Q: What does revTPSS give for Zr2Ta3 intermetallic (R-3m)?
A: The density of states within about 0.2 eV of the Fermi level is 1.616 states/eV per atom.

Task: estimate the PET-OMat-S (machine-learned potential) result for hollandite KRu4O8.
Answer: volume 12.2 Å³ per atom
As measured, it has a volume of 11.75 Å³/atom (diffraction).

Task: estimate the LDA result for bcc elemental iron.
Answer: density of states within about 0.2 eV of the Fermi level 1.044 states/eV per atom, mean Fermi velocity 4.201 10⁵ m/s, spin polarisation near the Fermi level 29.99 %, shear modulus (Hill average) 118.7 GPa, Young's modulus (Hill average) 308.0 GPa and elastic constant C11 362.5 GPa
Experimentally, it has a shear modulus of 82 GPa (α, 293 K), a Young's modulus of 212 GPa (polycrystal, 293 K, flexural resonance) and a C11 of 242 GPa (α, single crystal, 293 K, ultrasonic).

Task: estimate the PET-OMat-S (machine-learned potential) result for stishovite (SiO2) (P42/mnm).
Answer: energy relative to the P3221 structure 185.9 meV/atom